{"compound": "filled skutterudite CeFe4P12", "space_group": "Im-3, cubic", "method": "optB86b-vdW", "volume [Å³ per atom]": 14}
{"compound": "cubic ZrIr", "space_group": "Pm-3m, cubic", "observed": "volume = 18.26 Å³/atom (diffraction)", "method": "HSE06+D3", "volume [Å³ per atom]": 17}
{"compound": "kagome Fe3Sn2", "method": "PBEsol", "volume [Å³ per atom]": 15}
{"compound": "CoGa2O4", "space_group": "Imma", "method": "B3LYP", "volume [Å³ per atom]": 11}
{"compound": "spinel tricobalt tetraoxide", "observed": "volume = 9.43 Å³/atom (296 K, diffraction)", "method": "LAK", "volume [Å³ per atom]": 10}
{"compound": "orthorhombic LaInO3", "space_group": "Pnma", "observed": "volume = 13.97 Å³/atom (295 K, diffraction)", "method": "HSE06", "volume [Å³ per atom]": 14}
{"compound": "orthorhombic potassium triniobate", "space_group": "Cmcm, orthorhombic", "observed": "volume = 14.91 Å³/atom (diffraction)", "method": "BLYP", "volume [Å³ per atom]": 16}
{"compound": "2H-MoSe2", "space_group": "P63/mmc", "method": "LAK", "volume [Å³ per atom]": 22}